non-crystalline Ga-Zn oxide of metal composition Ga:Zn = 2:1, O atom (bonded to 4 Ga; to 2 Ga without the defect; 3.82 Å from the defect) at an O vacancy holding two H (charge 0; as two H on metals; the missing O was bonded to 3 Ga; nearest metals Ga at 1.6 Å, Ga at 2.2 Å, Ga at 3.1 Å, Zn at 3.2 Å and Ga at 3.3 Å); r²SCAN (remark: not checked against measurements; a learned potential made the glass; with the core hole its sign may differ); initial-state O 1s binding-energy shift (relative to its element's mean in the defect-free film): -0.14 eV; initial-state O 1s binding-energy shift (relative to the same atom without the defect): -0.31 eV
vanadium on W's site beside a vacancy of S in free-standing monolayer 2H-WS2; r²SCAN+rVV10 (remark: such values missed their lab check); transition level above valence band (+1/0): -0.26 eV; transition level below conduction band (+1/0): 2.24 eV; transition level relative to the vacuum level (+1/0): -6.22 eV; transition level above valence band (0/-1): 0.66 eV; transition level below conduction band (0/-1): 1.31 eV; transition level relative to the vacuum level (0/-1): -5.29 eV
*C2H2 → *CHC + *H on Al3Ta(110) (Al-terminated); optB88-vdW//rev-vdW-DF2 (remark: not checked against measurements); reaction energy (each species adsorbed separately): 0.59 eV
wurtzite-type GaN with lithium substituted on 12.5% and silicon on 25% of the cation sites, stress-free, one quasi-random Ga30Si12Li6N48 cell; r²SCAN+rVV10; mean Born effective charge of N (perpendicular to c): -2.56 e; mean Born effective charge of N (along c): -2.66 e
chlorine-passivated (2×1) reconstruction of the germanium (001) surface, outside the reaction site, reaction Si2H6(g) → SiH3* + SiH3* (dissociative adsorption) at the two atoms of one dimer (bare Ge and bare Ge), 2.56 nm² cell; r²SCAN+rVV10 (remark: not checked against measurements); adsorption energy before reaction (negative if bound): -0.95 eV; reaction energy (from the separated reactants to the product): -2.23 eV
aqueous reaction H3PO4 + Ge(OH)3(NHGe(OH)3) → P(O)(OH)2(OGe(OH)3) + Ge(OH)3(NH2), undissociated molecules at 1 mol/L in pure water, no explicit solvent; ωB97M-V/SMD//B3LYP-D4 (remark: checked against only a few measurements); Gibbs energy of reaction at 25 °C: -16.4 kJ/mol; electronic energy of reaction: -14.5 kJ/mol
amorphous In-Ga oxide (In:Ga = 1:1), O atom (bonded to 2 In and 1 Ga; 2.86 Å from the defect) at interstitial H (charge -1; as H on metal; nearest metals In at 1.7 Å, In at 2.0 Å, Ga at 3.2 Å, Ga at 3.5 Å and In at 3.5 Å); r²SCAN (remark: not checked against measurements; a learned potential made the glass; usually not the lowest form at this charge; includes a lasting rearrangement of the glass; without the cell's charged background, about 0.2 eV higher per unit of positive charge; with the core hole its sign may differ); initial-state O 1s binding-energy shift (relative to its element's mean in the defect-free film): -0.13 eV; initial-state O 1s binding-energy shift (relative to the same atom without the defect): 0.11 eV
Be2 Nb3 in P4/mbm, no. 127, averaged over orientations, single crystal with fully diffuse surfaces; PBEsol + a Boltzmann size-effect model (remark: not checked against measurements; its bulk resistivity comes from a calculation that missed its lab check); square-wire resistivity at 295 K (5 nm wide): 60.0 μΩ cm; square-wire resistivity at 295 K (10 nm wide): 50.3 μΩ cm; square-wire resistivity at 295 K (20 nm wide): 45.7 μΩ cm; square-wire resistivity at 295 K (50 nm wide): 43.1 μΩ cm
clean (0001) surface of ruthenium, reaction SiH2(NEt2)2 → C8H21N2Si* + H* (by C-H scission; SiH2(NEt2)2 = bis(diethylamino)silane), 1.57 nm² cell, gas at 10 Pa; transition-state theory on rev-vdW-DF2//r²SCAN+rVV10 (remark: this method missed its lab check on sticking probabilities; a lower path may exist; other bonds change too; with estimated vibrations); log10 of the net rate per site in s⁻¹, ignoring competing reactions (150 °C): 4.3; log10 of the net rate per site in s⁻¹, ignoring competing reactions (250 °C): 4.2; log10 of the net rate per site in s⁻¹, ignoring competing reactions (350 °C): 4.2; log10 of the net rate per site in s⁻¹, ignoring competing reactions (450 °C): 4.2
gas-phase reaction SnMe3(iBu) → SnHMe3 + Me2C=CH2; PBE0-D3(BJ) (remark: not checked against measurements); activation enthalpy at 298 K (one step): 286.5 kJ/mol; activation entropy at 298 K and 1 bar (one step): -12 J/(mol K)
gaseous BBr3(thf)⁺, doublet, cation of: tribromo(tetrahydrofuran)boron; ωB97X-D3(BJ); Hirshfeld charge on the B atom: 0.10 e; least positive Hirshfeld charge on one Br atom: -0.01 e; most positive Hirshfeld charge on one Br atom: 0.18 e; Hirshfeld charge on the tetrahydrofuran ligand: 0.57 e; Hirshfeld spin population on the B atom: 0.02; lowest Hirshfeld spin population on one Br atom: 0.00
fluorinated (10-10) facet of wurtzite-phase ZnO carrying 11.9 F per square nanometre, reaction Zn(OH)* + F* → Zn vacancy + ZnF(OH)(g) at a top Zn atom (originally bonded to 4 F and 1 O), 1.34 nm² cell; rev-vdW-DF2//r²SCAN+rVV10 (remark: not checked against measurements; the surface is metastable, as it has a lower form); desorption energy of the etch product: 2.51 eV
RuAl in Pm-3m, (3 2 -1) surface, unreconstructed, vicinal to (110); RPBE on rescaled PBEsol geometries (remark: not checked against measurements); work function: 4.47 eV
gas-phase dissociation Ga(NEt2)3 → Ga(NEt2)2 + NEt2; r²SCAN-D4//ωB97X-D3(BJ) (remark: not checked against measurements); bond dissociation energy at 0 K: 2.81 eV
α-cristobalite SiO2 cut along the (101) plane and hydroxylated to 4.9 Q³ Si–OH groups per nm², etch step (*O)3Si(CF3) + H2O(g) → (*O)3Si(OH) + CHF3(g) (H2O replacing CF3), 1.63 nm² cell; transition-state theory on RPBE//r²SCAN+rVV10 (remark: r2SCAN+rVV10 missed its lab check on barriers; a higher saddle may lie on the way); log10 of the rate of crossing the barrier in s⁻¹ (from the gas at 1 Torr, per free site, 25 °C): -24.1; log10 of the rate of crossing the barrier in s⁻¹ (from the gas at 1 Torr, per free site, 250 °C): -13.0; log10 of the rate of crossing the barrier in s⁻¹ (from the gas at 1 Torr, per free site, 600 °C): -7.0; log10 of the rate constant of crossing the barrier in s⁻¹ (from the adsorbed state, 25 °C): -17.4; log10 of the rate constant of crossing the barrier in s⁻¹ (from the adsorbed state, 250 °C): -5.0
single Cl atom adsorbed on a free-standing buckled antimonene monolayer; rev-vdW-DF2; most stable charge with Fermi level in mid gap: -1 e
SiH4 on fluorinated β-Ga2O3(010) (2.9 terminal F and 8.7 bridging F per nm²), coverage 0.73 per nm², intact; ωB97M-V//r²SCAN+rVV10 (remark: not checked against measurements; the surface is metastable, as it has a lower form); adsorption energy (negative if bound): -0.59 eV
stack of MoSe2, MoSe2 and WSe2 (bottom to top) in AbA CaC BcB stacking, sites lettered from the bottom, anions in capitals, strained to a common lattice; rev-vdW-DF2 with spin-orbit coupling (remark: not checked against measurements); share of the conduction band minimum on layer 2 from the bottom: 54 %; share of the conduction band minimum on layer 3 from the bottom: 22 %
appearance of Cl⁺ from gaseous SiCl3(OH) under electron impact (co-products: SiCl2(OH) + 2 e⁻); r²SCAN-D4//ωB97X-D3(BJ) (remark: not checked against measurements); thermochemical threshold energy at 0 K: 17.69 eV
atomic S adsorbed on bare NiSi(010), in the setting Pnma, whose b is the shortest axis, coverage 0.89 per nm²; r²SCAN+rVV10 (remark: the thin slab distorts; the surface is metastable, as it has a lower form; a bond of the surface opens); shortest bond from adsorbate S to surface Ni: 2.35 Å; shortest bond from adsorbate S to surface Si: 2.21 Å
the reaction SiI4* → SiI3* + I* on Si-terminated tetragonal MoSi2(112); rev-vdW-DF2 (remark: this method missed its lab check; the saddle is mainly another motion than the bond's breaking); energy of the transition state relative to the gas-phase reactant: -1.41 eV
amorphous In-Ga-Zn oxide (In:Ga:Zn = 1:1:2), Ga atom (bonded to 4 O; 3.16 Å from the defect) at interstitial H (charge +1; as a hydroxyl; nearest metals Ga at 2.4 Å, Zn at 2.6 Å, Zn at 2.8 Å, Ga at 2.8 Å and In at 3.0 Å); HSE06 on r²SCAN geometries (remark: such values missed their lab check; a learned potential made the glass); quadrupole coupling C_Q of ⁷¹Ga: -19.0 MHz
B1 Co1 Re1 in Pnma, no. 62, r2SCAN structure, axes b < a < c; PBEsol + Boltzmann transport with a constant relaxation time (remark: the same calculation in r2SCAN missed its lab check on Hall coefficients for a constant mean free path; a component's sign depends on the scattering that is assumed; so anisotropic that a polycrystal's value can lie far from the mean); ordinary weak-field Hall coefficient at 295 K (negative if electron-like) (field along a): -0.500 ×10⁻¹⁰ m³/C; ordinary weak-field Hall coefficient at 295 K (negative if electron-like) (field along b): -4.17 ×10⁻¹⁰ m³/C; ordinary weak-field Hall coefficient at 295 K (negative if electron-like) (field along c): 1.12 ×10⁻¹⁰ m³/C; ordinary weak-field Hall coefficient at 295 K (negative if electron-like) (averaged over directions): -1.18 ×10⁻¹⁰ m³/C
wurtzite-type AlN with gallium substituted on 16.7% and gadolinium on 16.7% of the cation sites, stress-free, one quasi-random Al32Ga8Gd8N48 cell; PBEsol (remark: the same calculation in r2SCAN+rVV10 missed its lab check); optical permittivity perpendicular to c: 5.52; optical permittivity along c: 5.62
Cu1 Ni2 Ti1 in Pmmn, no. 59, with the a axis shorter than b; RPBE; lattice constant a: 4.2766 Å; lattice constant b: 5.2425 Å; lattice constant c: 4.4749 Å [measured: a = 5.067, b = 4.216, c = 4.495 Å (on the paper's own axes)]
aqueous-phase [Ca(H3SiO4)(H2O)6]+, pentagonal bipyramidal, singlet, ligand bound by 1 O, protonated at O ×3; ligand, in any protonation state: silicate; ωB97M-V/SMD//B3LYP-D4 with 12 explicit outer waters; total intrinsic atomic orbital charge on the outer waters: 0.33 e
H interstitial in amorphous In-Ga-Zn-O (In:Ga:Zn = 2:1:3), 162-atom sample no. 2; r²SCAN (remark: a learned potential made the glass; not checked against measurements; the RPA puts such levels lower in energy); transition level below conduction band (+1/-1, between each charge's most stable site, counting only the hydride at -1): -1.10 eV; transition level below conduction band (+1/-1, between each charge's most stable site): -0.82 eV
bare rutile TiO2(110), reaction Ti* + HCOOH(g) → Ti(HCOO)* + H* (on O) at a top Ti atom (originally bonded to 5 O), 1.15 nm² cell; rev-vdW-DF2//r²SCAN+rVV10 (remark: not checked against measurements; sensitive to the slab's thickness); reaction energy of the ligand's uptake: -1.87 eV
gas-phase dissociative electron attachment e⁻ + SiPh(OMe) → Si(OMe) + Ph⁻; PBE0-D3(BJ)//ωB97X-D3(BJ) (remark: not checked against measurements); thermochemical threshold energy at 0 K: 2.66 eV
gas-phase dissociative ionization e⁻ + ZrCl3(OMe) → ZrCl2(OMe)⁺ + Cl + 2 e⁻; CCSD(T)//ωB97X-D3(BJ) (remark: not checked against measurements); thermochemical threshold energy at 0 K: 12.16 eV
a-In–Ga–Zn–O with cation ratio In:Ga:Zn = 5:1:3, In atom (with a share of the trapped electrons; neighbours O at 2.20, 2.21, 2.23 and 2.23 Å; nearest metal In at 2.99 Å; 1.8 Å from the defect) at an O vacancy (charge 0; the missing O was bonded to 4 In; nearest metals In at 1.8 Å, In at 2.2 Å, In at 2.3 Å, In at 2.5 Å and In at 3.7 Å); LAK ΔSCF on r²SCAN geometries (remark: not checked against measurements; a learned potential made the glass); core-level In 3d binding-energy shift (relative to its element's mean in the defect-free film): -0.48 eV
Al(CH3)2Br adsorbed on Mo(321); rev-vdW-DF2 (remark: some starts fell apart, so it may be short-lived); shortest bond from adsorbate Al to surface Mo: 2.69 Å; shortest bond from adsorbate Br to surface Mo: 2.70 Å; shortest bond from adsorbate C to surface Mo: 2.67 Å; Al-Br bond length within the adsorbate: 2.72 Å; longest Al-C bond length within the adsorbate: 2.03 Å